DFT results

Q: What does HSE06 give for MoPtO4 (No. 109) (remark: doubtful)?
A: The calculated direct band gap is 0.986 eV.

Task: estimate the PBEsol result for Ti4VC4 (No. 87).
Answer: mean atomic volume 10.7 A^3/atom

Task: estimate the CAM-B3LYP result for alpha-silicon nitride (applied [0001]–[11-20] shear of +4.5%).
Answer: calculated band-gap energy 9.38 eV
Measurements on unstrained Si3N4 (P31c) find an optical gap of 5.6 eV (powder, diffuse reflectance edge).

Task: estimate the PBEsol result for NiW3B4 (Cm) (+5.4% shear strain between [100] and [010]).
Answer: D(E) averaged from about 0.2 eV below to about 0.2 eV above E_F 0.388 states/eV per atom, E_strained − E_unstrained 17.11 meV per atom and shear component of the stress tensor 10.37 GPa